DFT results

Within DFT (r2SCAN), SrPb2N2 (space group P-3m1) is found to have a volume per atom of 21 Å^3/atom.

Hf(CN$_2$)$_2$ (space group C2/m) was studied in r2SCAN+D4, where its crystal density equals 4.84 g/cm3 and its energy above the convex hull of competing phases equals 96 meV atom⁻¹.

Li$_3$YBi$_2$ (space group Pmn2$_1$) was studied in r2SCAN+rVV10, where its crystal density equals 6.21 g/cm3, its energy above the convex hull of competing phases equals 37 meV atom⁻¹ and its cohesive energy equals 3.16 eV/atom.

alpha-LiAlO$_2$ (space group R$\bar{3}$m) was studied in r2SCAN+D4, where its volume per atom equals 8 Å^3/atom. Experiment gives LiAlO2 (P41212) a volume of 10.43 Å³/atom (345 K, diffraction).